With LDA, we obtain for trigonal ordered Cd0.5Zn0.5Se in P3m1, trigonal an average volume per atom of 24.3 Å³ per atom.
Calculations on antifluorite Mg2Sn (pressurized to 1 GPa) with PBEsol yield an average volume per atom of 25.0 Å³ per atom. Experiment gives Mg2Sn (Fm-3m) at ambient pressure a volume of 25.73 Å³/atom (diffraction).
With PBEsol, we obtain for cubic Ta4N in Pm-3m, cubic an average volume per atom of 15.4 Å³ per atom.
Calculations on rhombohedral SbTaC2 in R3m, rhombohedral with PBE+D3(BJ) yield an average volume per atom of 18.1 Å³ per atom.
With r2SCAN, we obtain for rhombohedral ordered GeSe0.4Te0.6 in R-3m, rhombohedral (pressurized to 0.5 GPa) an average volume per atom of 24.6 Å³ per atom.
With rev-vdW-DF2, we obtain for hexagonal VReS2Te2 in P-6m2, hexagonal (under biaxial strain of +0.75% in the (0001) plane) an average volume per atom of 20.4 Å³ per atom.
With LDA, we obtain for Cr2Te3 in R-3 an average volume per atom of 22.9 Å³ per atom. In the lab, Cr2Te3 (P-31c) shows a volume of 24.27 Å³/atom (diffraction).
With EAM (force field), we obtain for monoclinic Pt2AuAg in P2/m, monoclinic an average volume per atom of 15.6 Å³ per atom.
Calculations on orthorhombic ordered W0.5Mo0.5O3 in Amm2, orthorhombic with LDA yield an average volume per atom of 13.6 Å³ per atom.
Calculations on orthorhombic La3NbO7 in Cmcm, orthorhombic (uniaxial strain ε = +1.2% along [100]) with PET-MAD-S 1.6 (machine-learned potential) yield an average volume per atom of 14.9 Å³ per atom. As measured, unstrained La3NbO7 (Cmcm) has a volume of 15.01 Å³/atom (diffraction).
With LDA, we obtain for orthorhombic InPO4 in Pnma, orthorhombic (uniaxial strain ε = +1.2% along [010]) an average volume per atom of 12.2 Å³ per atom. In the lab, unstrained InPO4 (Cmcm) shows a volume of 11.75 Å³/atom (diffraction).
Calculations on bcc Fe in Im-3m with AM05 yield an average volume per atom of 10.8 Å³ per atom. In experiments on it, the volume is 11.64 Å³/atom (10 K, diffraction).